Simulation summary

PET-OMat-S (machine-learned potential) run on rhombohedral Cr2S3 (R-3) (remark: not the ground state) finished: formation energy from the elements = -0.71 eV atom⁻¹ [observed: Cr2S3 (phase not stated): formation enthalpy -110 kcal/mol (298 K)]
DFT-PBE run on CoAuZn2 (P4/mmm, no. 123) finished: mean density of states in a window of roughly ±0.2 eV centred on EF = 0.432 states/eV per atom, mean carrier speed at the Fermi energy = 4.561 10⁵ m/s, spin polarization near EF = 17.89 %, largest on-site spin moment = 0.247 μB
DFT-HSE06 run on BaSrTi2O6 (Cm, no. 8) finished: calculated minimum direct energy gap = 3.803 eV [observed: BaSrTi2O6 (alloy, Pm-3m): smallest direct gap 3.96 eV (film, optical transmittance)]
GFN1-xTB (tight binding) run on Al2GaP2As (P3m1, no. 156) finished: volume = 21.9 Å³ per atom
PBE+D3 run on NaBiSe2 (Fd-3m, no. 227) finished: formation energy from the elements = -0.77 eV atom⁻¹
DFT (LDA) run on Pb2Ga2Te5 (P-3m1, no. 164) finished: mean density of states in a window of roughly ±0.2 eV centred on EF = 0.306 states/eV per atom
DFT-PBE run on ordered Ge0.5Si0.5S2 (I-4, no. 82) finished: elastic constant C13 = 20.64 GPa, elastic constant C33 = 41.13 GPa, elastic constant C44 = 24.69 GPa, Poisson's ratio from the Hill-averaged bulk and shear moduli = 0.207, isotropic aggregate VP = 4.049 km/s, transverse acoustic velocity vT in polycrystalline form = 2.462 km/s
DFT-PBE run on cubic Rb2SiF6, under uniaxial strain of +1% in the [001] direction, other dimensions fixed finished: E_strained − E_unstrained = 0.117 meV per atom, uniaxial stress (tension positive) = 0.267 GPa
DFT-r2SCAN run on Ti2MoCN2 (P-3m1, no. 164), under uniaxial strain of +2.4% in the [1-100] direction, other dimensions fixed finished: mean density of states in a window of roughly ±0.4 eV centred on EF = 0.402 states/eV per atom, E_strained − E_unstrained = 8.611 meV per atom, uniaxial stress (tension positive) = 11.74 GPa
DFT-PBE run on TaWCrC (P-3m1, no. 164), ordering with P-3m1 symmetry, 17% of pairs unlike finished: calculated Eg = 0.00 eV
DFT-PBE run on BaPbSn2O6 (P4/mmm) finished: unit-cell edge length a = 4.154 Å, unit cell dimension c = 8.299 Å, ρ_calc = 7.861 g/cm3, average nearest-neighbor distance = 2.243 Å
DFT-r2SCAN run on WMoO6 (Fm-3m) (remark: doubtful) finished: average electron effective mass = 0.24 m_0
WC run on Ga3Al3N3As2P (P31m, no. 157), (0001) plane strained biaxially by -3.6% finished: mean density of states in a window of roughly ±0.4 eV centred on EF = 0.166 states/eV per atom
DFT-PBE run on Ag4GeSiSb4 (Amm2, no. 38) finished: formation energy from the elements = 0.27 eV atom⁻¹
DFT-PBE run on Cu2InSn (P4/mmm), on the lattice of Ag2InSn (remark: doubtful) finished: mean density of states in a window of roughly ±0.2 eV centred on EF = 0.387 states/eV per atom
HSEsol run on Cs4PbCl6 (R-3c, no. 167), -2.4% (11-20) biaxial strain, out-of-plane dimension fixed finished: calculated Eg = 5.12 eV [observed: unstrained Cs4PbCl6 (R-3c): optical gap 4.37 eV (optical absorption)]
GW (G₀W₀@PBE) run on 1T-HfS2 (P-3m1), +0.5% biaxial strain in the (0001) plane finished: calculated Eg = 1.81 eV [observed: unstrained HfS2 (P-3m1): band gap 1.96 eV]
DFT-PBEsol run on CaFe2PAs (I4mm, no. 107), under uniaxial strain of -3% in the [100] direction, other dimensions fixed finished: average nearest-neighbor distance = 2.353 Å, shortest center-to-vertex distance in the P coordination polyhedron = 2.153 Å, d_max from P to its first coordination shell = 2.178 Å
SevenNet-0 (machine-learned potential) run on LiBGeO4 (I-4, no. 82) finished: volume = 10.4 Å³ per atom [observed: volume 9.99 Å³/atom (diffraction)]
PET-OMat-S (machine-learned potential) run on Na6LiAgS4 (C2/m), +2% biaxial strain in the (010) plane finished: E_strained − E_unstrained = 3.168 meV per atom, half-trace of the in-plane stress tensor (compression negative) = 1.059 GPa
GW (G₀W₀@PBE) run on InAlAsP (Pmm2, no. 25) finished: calculated Eg = 1.50 eV
DFT-PBE run on Pt5NiSn5 (P21/m, no. 11) finished: formation energy from the elements = -0.40 eV atom⁻¹
mBJ run on colquiriite-type LiCaVF6 (P-31c, no. 163) finished: calculated Eg = 4.22 eV
DFT-PBE run on Mo6AgS8 (R-3), +1.5% uniaxial strain along [1-100], other dimensions held (remark: doubtful) finished: mean density of states in a window of roughly ±0.4 eV centred on EF = 0.554 states/eV per atom
DFT-r2SCAN run on Fe5PO8 (C2, no. 5) finished: largest on-site spin moment = 3.690 μB
DFT-PBEsol run on ScInAl2O6 (P-3m1, no. 164), under 9 GPa finished: ε(0) = 12.1
PBE+D3(BJ) run on CuInCl4 (P2/m, no. 10) finished: shortest center-to-vertex distance in the Cu coordination polyhedron = 2.518 Å, d_max from Cu to its first coordination shell = 2.606 Å
DFT-r2SCAN run on SiTi (Fm-3m, no. 225), (001) plane strained biaxially by -1% finished: volume = 16.2 Å³ per atom
HSE06@PBE run on Al8P3As5 (Pm) finished: calculated minimum direct energy gap = 2.034 eV
DFT (LDA) run on Ta3AlC2 MAX phase, -1.5% [0001] uniaxial strain finished: unit-cell edge length a = 3.076 Å, unit cell dimension c = 18.73 Å, ρ_calc = 12.85 g/cm3, average nearest-neighbor distance = 2.273 Å, shortest center-to-vertex distance in the Ta coordination polyhedron = 2.162 Å, d_max from Ta to its first coordination shell = 2.196 Å [observed: unstrained Ta3AlC2 (P63/mmc): a = 3.09, c = 19.16 Å, density 12.2 g/cm³ (theoretical density from lattice parameters)]
PBE+U run on Ag4VF7 (Cm, no. 8) finished: calculated k-mesh bandgap (can be wider than the actual bandgap, values under 0.1 eV given as 0) = 0.72 eV
DFT-PBE run on VNb2TaO8 (P2/m, no. 10), -2% [100] uniaxial strain finished: volume = 11.5 Å³ per atom